DFT results

1. Cu2InGaTe4 (space group I-4), (110) slab: r2SCAN+rVV10 surface energy per unit area 0.48 J m-2
2. Mn8H5 (space group P-4m2): HSE calculated E_g 0.00 eV
3. hafnium disulfide (space group P-3m1): r²SCAN atomic volume 23.6 Å³ per atom
4. CaCu3Fe2Sb2O12 (space group Pn-3): r2SCAN+U atomic volume 10.6 Å³ per atom
5. sodium trititanate (space group P21/m): r²SCAN formation energy -3.02 eV/atom; vs experiment: formation enthalpy -3482 kJ/mol (298 K, Kubaschewski's thermochemical tables)
6. Sc3Zn2Al (space group Cmmm): GGA-PBEsol volumetric mass density 4.43 g/cm³, E_hull (compound itself excluded from the hull) 1 meV/atom, density of states at the Fermi level 0.90 per eV per atom
7. sodium orthoantimonate (space group P2/c): r2SCAN+rVV10 lattice thermal conductivity along the a axis at room temperature from the Boltzmann transport equation with r2SCAN 3.99 W/(m K), BTE-calculated b-direction phonon thermal conductivity κ_ph at room temperature in r2SCAN 3.05 W/(m K), κ_ph ∥ c (300 K, BTE, r2SCAN) 4.73 W/(m K), phonon mean-free-path at a normalised accumulated thermal conductivity of 0.5 at room temperature (Peierls–Boltzmann equation, r²SCAN) 22.9 nm, κ_L (avg., isotopically pure, 300 K, r2SCAN-BTE) 3.92 W/(m K), fractional four-phonon contribution to the inverse lifetime of heat-carrying phonons at room temperature from Boltzmann transport theory at the r2SCAN level 16.0 %
8. YCo3Ni2 (space group Cmmm), (100) surface: r²SCAN work function 4.10 eV